- GeSe, two-dimensional structure: PW91 (remark: doubtful) CBM effective mass 0.20 mₑ
- tetragonal CsGeBrI₂ (P4/mmm): rev-vdW-DF2 (remark: without LO-TO splitting) highest Γ-point phonon frequency 63 cm⁻¹
- zinc-blende HfC, +3% uniaxial strain along [001], other dimensions held: GLLB-SC (remark: doubtful) CBM effective mass 0.60 mₑ
- trigonal PbZnSSe (P3m1), +1.5% uniaxial strain along [0001]: LDA (remark: without LO-TO splitting) highest Γ-point phonon frequency 297 cm⁻¹
- Sb₂Ge₃O₉, two-dimensional structure: PBE0@PBE calculated band-gap energy 6.34 eV
- triclinic AgBiV₄O₁₂ (P1̄), +1.5% uniaxial strain along [010]: GGA-PBE lattice parameter a 5.675 Å, unit-cell parameter b 7.396 Å, c-axis length 7.247 Å, volumetric mass density 4.180 g/cm^3, nearest-neighbor distance averaged over all atoms 1.796 Å, minimum first-shell coordination distance d_min of V 1.630 Å
- rhombohedral Cu₃PO₄F₃ (R3): MACE-MPA-0 (machine-learned potential) (remark: without LO-TO splitting) highest Γ-point phonon frequency 925 cm⁻¹
- delafossite CuAlO2 (R-3m): HSEsol calculated band-gap energy 3.47 eV
- TaMoTe₄, two-dimensional structure, +2% biaxial strain in its plane: GGA-PBE work function 5.02 eV
- monoclinic Ti₂PdNiSi₄ (Pm), at 3 GPa: GGA-PBEsol longest center-to-vertex distance in the Si coordination polyhedron 2.876 Å, relative change in volume ΔV/V_0 -1.891 %
- YAu2Tl (Fm-3m): LDA D(E) averaged from about 0.2 eV below to about 0.2 eV above E_F 0.455 states/eV per atom, average electron speed at the Fermi level 8.408 10⁵ m/s
- monoclinic Gd₂SCl₄ (C2/c): PBE+U net spin moment 2.00 μB/atom
- ferroelectric LiNbO₃ (R3c): SevenNet-l3i5+D3(BJ) (machine-learned potential) relative energy vs. the R3̄c polymorph -31.59 meV atom⁻¹
- tetragonal FePt₂Li (P4/mmm): GGA-PBEsol (remark: not the ground state) lowest optical phonon frequency at Γ (imaginary shown as negative) 100.9 cm⁻¹
- Li2GaAlGe2 (R3m), +1.8% shear strain between [11-20] and [0001]: SevenNet-l3i5+D3(BJ) (machine-learned potential) lowest optical phonon frequency at Γ (imaginary shown as negative) 73.54 cm⁻¹
- Ta3Nb3C2N4 (Cm), at 2.5 GPa: r²SCAN volume per atom 10.7 Å³ per atom
- tetragonal TiTaO₄ (I4̄m2), -2% uniaxial strain along [100]: revPBE D(E) averaged from about 0.2 eV below to about 0.2 eV above E_F 0.584 states/eV per atom, spin polarization ratio near the Fermi energy 87.63 %, largest single-site spin moment (m_max) 0.698 μ_B
- hexagonal Gd₂Au₂GaP (P6̄m2), at 8 GPa: vdW-DF-cx+U net spin moment 2.42 μB/atom
- monoclinic WGeSi (Pm): PET-OMAD-S (machine-learned potential) lowest optical phonon frequency at Γ (imaginary shown as negative) 124.7 cm⁻¹
- rhombohedral ordered Cd₀.₅Mg₀.₅S (R3m), +1.5% biaxial strain in the (0001) plane, other dimensions held: GGA-PBE strain-induced change in total energy 4.089 meV atom⁻¹, average of the two in-plane principal stresses (tension taken as positive) 1.788 GPa
- tetragonal PbCaTi₂O₆ (P4/mmm), at 8 GPa: GGA-PBE calculated direct gap E_g,dir 2.103 eV
- GdAgS2 (R3m), -3.6% biaxial strain in the (0001) plane: GGA-PBE net spin moment 1.75 μB/atom
- tetragonal GaInNSb (P4/mmm): LDA D(E) averaged from about 0.2 eV below to about 0.2 eV above E_F 0.552 states/eV per atom, average electron speed at the Fermi level 6.872 10⁵ m/s
- wurtzite CdTe, +0.8% biaxial strain in the (0001) plane: HSE06@PBE calculated band-gap energy 1.53 eV [experiment: CdTe (P63mc): band gap = 1.47 eV (film, UV-Vis absorption)]
- monoclinic Ge₄Sb₂BrI (Cm): PET-MAD-S 1.6 (machine-learned potential) Voigt–Reuss–Hill shear modulus 17.05 GPa, Hill-averaged Young's modulus 43.34 GPa
- trigonal AsGaN₂ (P3m1), on the lattice of InGaN2: MACE-MPA-0 (machine-learned potential) lowest optical phonon frequency at Γ (imaginary shown as negative) -38.65 cm⁻¹
- monoclinic MnCo₂P₂O₈ (P2₁/c): r²SCAN largest single-site spin moment (m_max) 4.590 μ_B
- rhombohedral Co₃PdSi₄ (R3): GGA-PBEsol D(E) averaged from about 0.2 eV below to about 0.2 eV above E_F 0.421 states/eV per atom
- trigonal In₂AlN₂As (P3m1): PET-MAD-S 1.6 (machine-learned potential) (remark: without LO-TO splitting) highest Γ-point phonon frequency 617 cm⁻¹
- trigonal TiS₂ (P3̄m1), +3% biaxial strain in the (0001) plane: LDA average electron speed at the Fermi level 3.139 10⁵ m/s, strain-induced change in total energy 16.88 meV atom⁻¹, average of the two in-plane principal stresses (tension taken as positive) 5.085 GPa
- rhombohedral Ge₃C (R3m): rev-vdW-DF2 D(E) averaged from about 0.2 eV below to about 0.2 eV above E_F 0.143 states/eV per atom, Voigt–Reuss–Hill shear modulus 50.09 GPa, Hill-averaged Young's modulus 124.3 GPa, stiffness matrix element C11 138.6 GPa, stiffness matrix element C12 54.52 GPa, stiffness matrix element C13 35.89 GPa
- WSe3 (P4/ncc), -2% biaxial strain in the (001) plane: HSE06 calculated band-gap energy 0.66 eV